- FeSi-type osmium monosilicide [P2_13]: PBEsol calculated band gap 0.5 eV; vs measured: band gap 0.34 eV (cubic FeSi type, 300 K)
- defect chalcopyrite HgGa2Se4 [I-4]: HSE06 calculated band gap 1.8 eV; vs measured: band gap 1.95 eV (defect chalcopyrite, 298 K)
- Cu3N [Pm-3m], on the r2SCAN structure: B3LYP calculated band gap 1.4 eV; vs measured: band gap 1.75 eV
- merenskyite (palladium ditelluride): r2SCAN+D4 calculated band gap 0.0 eV; vs measured: band gap 0 eV (a metal, no gap)